* Li2LaBiSe4 [P2/m], P substituting for Se (next to 2 Bi, 1 La and 3 Li), 1 in 16: DFT (r2SCAN) lattice parameter a 6.982 Å, cell parameter along the b axis 4.201 Å, c lattice constant 7.258 Å, mean dopant–neighbour distance over the 6 closest atoms 2.878 Å, atomic volume change ΔΩ/Ω$_{0}$ -0.893 %
* MnPt$_{2}$Zn$_{8}$ [Immm, #71]: DFT (PBEsol) (remark: not the ground state; without LO-TO splitting) highest Γ-point phonon frequency 249 cm-1
* Cd$_{3}$HgSe$_{3}$Te [P3m1, #156], Sb$_{\mathrm{Cd}}$ center (site 1 of 3), 16.7% Sb: DFT (r2SCAN) calculated energy separation between the highest filled and lowest empty states 0.000 eV
* Fe$_{7}$GaN$_{2}$ [Fm-3m, #225], V$_{\mathrm{Fe}}^{×}$ center (12-fold site), 40-atom cell: SCAN+rVV10 density of states N(E) averaged over approximately E$_{F}$ ± 0.4 eV 0.677 states/eV per atom, spin polarization ratio near the Fermi energy -67.42 %, max. atomic spin moment m$_{s}$ 3.080 μB
* V$_{6}$Au(10-10) surface [R-3, #148], 6.4 Å film: hybrid DFT (HSE06) density of states N(E) averaged over approximately E$_{F}$ ± 0.2 eV 0.714 states/eV per atom
* 1T-tantalum disulfide [P-3m1, #164]: DFT (r2SCAN) density of states N(E) averaged over approximately E$_{F}$ ± 0.4 eV 0.462 states/eV per atom
* BaCaBiBr(10-11) surface [R-3m, #166], 9.0 Å film: optB88-vdW ionization potential 3.9 eV
* Mg6VCrO8 [P4/mmm]: hybrid DFT (HSE06) density of states N(E) averaged over approximately E$_{F}$ ± 0.4 eV 0.006 states/eV per atom, max. atomic spin moment m$_{s}$ 3.373 μB
* In6GaSn2 [C2/m], (001) surface, 10.1 Å film: DFT (PBEsol) mean nearest-neighbour distance 3.093 Å, slab thickness between the outermost nuclei 8.320 Å, minimum nearest-neighbour distance 2.979 Å
* RuCo$_{2}$CuAl$_{4}$ [P4/mmm, #123], V$_{\mathrm{Ru}}^{×}$ center, 32-atom cell: optB88-vdW density of states N(E) averaged over approximately E$_{F}$ ± 0.4 eV 0.434 states/eV per atom
* Nb14FePt [P4/mmm], neutral Nb vacancy (site 3 of 5), 32-atom cell, from the pure elements: SevenNet-0 (machine-learned potential) formation enthalpy 1.5 eV
* Sc2Ir3Rh3B4 [P2/m], Ru substituting for Ir (site 1 of 2), 1 in 6: r2SCAN+rVV10 ΔE$_{sub}$ 0.0 eV
* Cu2Al3 [P-3m1]: DFT (r2SCAN) lattice parameter a 4.098 Å, c lattice constant 4.992 Å, mass density 4.758 g/cm³, mean nearest-neighbour distance 2.456 Å, average distance from Cu to its 11 nearest neighbors 2.609 Å [measured: a = 4.106, c = 5.094 Å (powder)]
* Sr2RuNbO6 [Fm-3m], Ni substituting for Ru, 1 in 4: DFT (PBEsol) density of states N(E) averaged over approximately E$_{F}$ ± 0.4 eV 0.383 states/eV per atom, spin polarization ratio near the Fermi energy -13.64 %, cell spin magnetic moment 3.419 μB, max. atomic spin moment m$_{s}$ 1.579 μB
* Ca$_{2}$Pd$_{2}$Au$_{3}$(001) surface [C2/m, #12], 12.8 Å film: DFT (r2SCAN) workfunction 4.4 eV
* Nb$_{5}$Ru$_{6}$Pt [Immm, #71]: OFR2 (remark: doubtful: it includes the strain energy of another functional's geometry) formation energy -0.3 eV/atom